At the GGA-PBEsol level, InNbCS (R3m) shows a ΔEf of -0.2 eV atom⁻¹. According to GGA-PBEsol, InAlP2 (Pmc21) has a ΔEf of -0.4 eV atom⁻¹. At the GGA-PBEsol level, PbSi5C2Ge4 (Cm, #8) (remark: doubtful: it includes the strain energy of another functional's geometry) shows a ΔEf of 0.3 eV atom⁻¹. According to GGA-PBEsol, RuNiPt2 (P4/mmm, #123) has a ΔEf of 0.1 eV atom⁻¹. According to LDA, GaAlNSb (R3m, #160) has a ΔEf of -0.2 eV atom⁻¹. At the MACE-MPA-0 (machine-learned potential) level, a 2D form of Ti3S5Te shows a ΔEf of -1.2 eV atom⁻¹. According to SevenNet-l3i5+D3(BJ) (machine-learned potential), Ba2Hf7O16 (R-3, #148) has a ΔEf of -3.5 eV atom⁻¹. At the r²SCAN level, ZrMoN2 (P-3m1, #164) (remark: doubtful: it includes the strain energy of another functional's geometry) shows a ΔEf of -1.0 eV atom⁻¹. According to r²SCAN, 24R-carborundum (remark: doubtful: it includes the strain energy of another functional's geometry) has a ΔEf of -0.4 eV atom⁻¹. In experiments on SiC (F-43m), the formation enthalpy is -73.1 kJ/mol, or -0.379 eV per atom (give or take 0.033, at 298 K). According to PET-OMat-S (machine-learned potential), cubic germanium(II) selenide (remark: doubtful: it includes the strain energy of another functional's geometry) has a ΔEf of -0.2 eV atom⁻¹. In the lab, GeSe (Pnma) shows a formation enthalpy of -50.3 kJ/mol (298.15 K, fluorine combustion calorimetry). According to GGA-PBEsol, Fe3CoB4 (Pm, #6) has a ΔEf of -0.4 eV atom⁻¹. According to GGA-PBEsol, ordered Ta0.4Nb0.6As (C2/m, #12) has a ΔEf of -0.3 eV atom⁻¹. At the GGA-PBE level, Tl2Ga2SeTe3 (Fmm2, #42) (remark: doubtful: it includes the strain energy of another functional's geometry) shows a ΔEf of -0.4 eV atom⁻¹. At the PBE+D3(BJ) level, AlB2P3 (P3m1) shows a ΔEf of 0.1 eV atom⁻¹. At the GGA-PBE level, AlHf2VO8 (I-4) shows a ΔEf of -3.0 eV atom⁻¹. At the optB88-vdW level, PbTiO2S (P4/mmm, #123) (remark: doubtful: it includes the strain energy of another functional's geometry) shows a ΔEf of -2.0 eV atom⁻¹. At the rev-vdW-DF2 level, ZrTi3S4Se4 (P3m1, #156) shows a ΔEf of -1.3 eV atom⁻¹. At the MS2 level, InAuSb2 (P3m1, #156) (remark: doubtful: it includes the strain energy of another functional's geometry) shows a ΔEf of 0.1 eV atom⁻¹. According to PBE+D3(BJ), Ti2CS2 (I4/mmm, #139) has a ΔEf of -0.8 eV atom⁻¹. According to vdW-DF, Mg2ZrTiO6 (Fm-3m) has a ΔEf of -2.8 eV atom⁻¹. At the SevenNet-0 (machine-learned potential) level, Pb2SnTiO6 (I4mm, #107) shows a ΔEf of -1.9 eV atom⁻¹. At the LAK level, La2ScAlO6 (P4/mmm, #123) (remark: doubtful: it includes the strain energy of another functional's geometry) shows a ΔEf of -3.7 eV atom⁻¹. According to optB88-vdW, In2Ga2SSe3 (P3m1, #156) has a ΔEf of -0.6 eV atom⁻¹. According to GGA-PBE, Ag3CuIn8 (C222, #21) has a ΔEf of 0.0 eV atom⁻¹. At the SevenNet-l3i5 (machine-learned potential) level, HfNb3N4 (Pm-3m, #221) shows a ΔEf of -1.1 eV atom⁻¹. According to GGA-PBE, cubic RbPbI3 (Pm-3m) has a ΔEf of -1.1 eV atom⁻¹. At the GGA-PBE level, ordered Zn0.75Cd0.25F2 (Pm-3m, #221) shows a ΔEf of -2.1 eV atom⁻¹. At the rSCAN level, In2Ga2SiO8 (C2/m) (remark: doubtful: it includes the strain energy of another functional's geometry) shows a ΔEf of -2.1 eV atom⁻¹. According to GGA-PBE, Mn2NH (R-3m, #166) has a ΔEf of -0.2 eV atom⁻¹. According to r²SCAN, ZrPd4AuZn2 (R-3m, #166) (remark: doubtful: it includes the strain energy of another functional's geometry) has a ΔEf of -0.5 eV atom⁻¹. According to BLYP, Fe2Co2Ni (R3m, #160) (remark: doubtful: it includes the strain energy of another functional's geometry) has a ΔEf of 0.0 eV atom⁻¹. At the GGA-PBEsol level, HfTi2SiO8 (P2/m) shows a ΔEf of -3.1 eV atom⁻¹.